First-principles data

Crystal  Space group  Method  Remark  Result  observed
spinel sodium molybdate  -  r2SCAN meta-GGA  -  cell length a 9.049 Å  a = 9.108 Å (spinel, 298 K)
monoclinic cupric oxide  C2/c, #15  MS2  without LO-TO splitting  highest phonon wavenumber at q = 0 (without LO–TO splitting) 633 cm⁻¹  highest zone-centre phonon = 625 cm⁻¹ (monoclinic (tenorite), powder, 300 K, Raman spectroscopy)
villiaumite (sodium fluoride)  -  vdW-DF2  -  vL 5.87 km s⁻¹; transverse elastic wave velocity 3.47 km s⁻¹; Debye temperature 488 K  longitudinal speed of sound = 5.66 km/s (rock salt, polycrystal), transverse speed of sound = 3.33 km/s (cubic, single crystal, 298 K), Debye temperature = 492 K (NaCl structure, from elastic constants, near 0 K)
L21 Ni2TaAl  -  r2SCAN+rVV10  -  cohesive energy (Ec) 5.95 eV atom⁻¹  -